Formula  Symmetry  Method  Volume [Å³ per atom]  experiment
Ba2ZnO3  P-3m1  SevenNet-0+D3(BJ) (machine-learned potential)  17  Ba2ZnO3 (C2/c): volume 17.36 Å³/atom (diffraction)
BaTeSe2  P4mm  HSE06  32  -
Li2PdSe2  Cmc2_1  PBEsol  18  -
stannic oxide  Fd-3m  r2SCAN  15  SnO2 (P42/mnm): volume 11.92 Å³/atom (diffraction)